triclinic MoVGaO₇ in P1̄, no. 2 by r²SCAN+U -> theoretical Eg^dir 3.54 eV
HgZn2Te2Se in Cmc21 by HSE06 -> theoretical Eg^dir 1.42 eV, theoretical band-gap energy (incl. SOC) 1.19 eV
NaScHfO4 in Pmc21 by HSE06 -> theoretical Eg^dir 5.83 eV, theoretical band-gap energy (incl. SOC) 5.83 eV
smirnite (Bi₂O₅Te) by HSE06 -> theoretical Eg^dir 3.22 eV [expt.: band gap 3.21 eV]
monoclinic Ga₅As₃Te₃ in Pc, no. 7 by HSE06 -> theoretical Eg^dir 0.48 eV, theoretical band-gap energy (incl. SOC) 0.34 eV
CaBi2S2F4 in I4/mmm by HSE06 -> theoretical Eg^dir 2.95 eV
rhombohedral Sr₃As₂O₈ in R3̄m, no. 166 by HSE06 -> theoretical Eg^dir 6.25 eV, theoretical band-gap energy (incl. SOC) 6.16 eV, volumetric mass density 4.93 g cm⁻³, decomposition energy (negative if stable) -131 meV atom⁻¹
orthorhombic ordered Mg₀.₇₅Cd₀.₂₅S in Cmmm, no. 65 by HSE06 -> theoretical Eg^dir 2.74 eV
TlSmTe2 in R-3m by HSE06 (remark: 4f levels left out) -> theoretical Eg^dir 1.82 eV
tetragonal SnZnAg₂Te₄ in I4̄, no. 82 by HSE06 -> theoretical Eg^dir 0.85 eV
trigonal SrSi₄O₉ in P321, no. 150 by HSE06 -> theoretical Eg^dir 6.63 eV
wurtzite-stannite MgCu₂SiS₄ by HSE06 -> theoretical Eg^dir 3.07 eV [expt.: band gap 3.2 eV (powder, UV/Vis/NIR diffuse reflectance)]